Computed values

Q: What does B3LYP give for SnZn₂GeN₄ (I-4, No. 82) (remark: without LO-TO splitting)?
A: The maximum zone-center phonon frequency (no LO-TO splitting) is 709 cm^-1.

Task: estimate the SevenNet-0 (machine-learned potential) result for Lu₃LaO₆ (Pmn2₁, No. 31) (-1% biaxial strain in the (100) plane).
Answer: energy difference ΔE with respect to the unstrained lattice 2.002 meV atom⁻¹ and half-trace of the in-plane stress tensor (compression negative) -2.494 GPa

In experiments on WSe2 (P63/mmc), the band gap is 1.2 eV (2H).
Q: What does HSE06+D3(BJ) give for 2H-tungsten diselenide?
A: The calculated E_g is 1.49 eV.

Task: estimate the PBEsol+SOC result for ZrLi₄S₄ (I-42m, No. 121) (remark: without LO-TO splitting).
Answer: maximum zone-center phonon frequency (no LO-TO splitting) 458 cm^-1

In experiments on TaLaN2O (perovskite), the optical gap is 2.0 eV (powder, from absorption onset wavelength, diffuse reflectance).
Task: estimate the DFT-PBEsol result for TaLaN₂O (Ima2, No. 46).
Answer: calculated E_g 0.95 eV

Measurements on unstrained MgSe (zincblende, F-43m) find a band gap of 4.0 eV.
Q: What does DD-RSH-CAM give for B3 magnesium selenide (+2.4% biaxial strain in the (111) plane, other dimensions held)?
A: The calculated minimum direct energy gap is 3.958 eV.

Task: estimate the DFT-PBEsol result for Mn3Si (Pm-3n).
Answer: electronic density of states near the Fermi level (within about 0.2 eV) 1.392 states/eV per atom, DOS spin polarization near E_F 36.07 %, shear modulus (VRH average) 114.8 GPa, polycrystalline Young's modulus (Hill) 301.8 GPa, elastic constant C11 450.8 GPa and elastic constant C12 179.7 GPa

Task: estimate the GW (G0W0@HSE06) result for B2AsSb (R3m) (+1.5% uniaxial strain along [1-100]).
Answer: calculated minimum direct energy gap 2.145 eV

Task: estimate the DFT-HSE06 result for Zn₂SrCs₂Se₂S₂ (C2/m, No. 12).
Answer: calculated E_g 3.24 eV

Q: What does HSE06+BSE give for NaCsSe (P4/nmm, No. 129)?
A: The BSE refractive index at 589 nm is 2.388.

Measurements on unstrained MnNi (Pm-3m) find a volume of 13.23 Å³/atom (diffraction).
Q: What does LAK give for B2 MnNi (+3% uniaxial strain along [001])?
A: The atomic volume is 13.3 Å³ per atom.

Task: estimate the rSCAN result for Sn₃AgAu₄ (Pmm2, No. 25) (-1% uniaxial strain along [001]).
Answer: electronic density of states near the Fermi level (within about 0.2 eV) 0.365 states/eV per atom

Task: estimate the GW (G0W0@HSE06) result for PbBa₂SrTeSe₃ (Pm, No. 6).
Answer: calculated minimum direct energy gap 3.355 eV

Q: What does DFT-r2SCAN give for GaCo₂Ge₂ (P-3m1, No. 164)?
A: The atomic volume is 13.4 Å³ per atom.

Task: estimate the vdW-DF2 result for BaP (C2/m).
Answer: atomic volume 33.6 Å³ per atom

Task: estimate the PET-OMAD-S (machine-learned potential) result for SnAlPt (F-43m, No. 216).
Answer: longitudinal acoustic velocity (polycrystalline average) 4.027 km s⁻¹, transverse acoustic velocity v_T in polycrystalline form 1.740 km s⁻¹ and Debye temperature (elastic) 217.7 K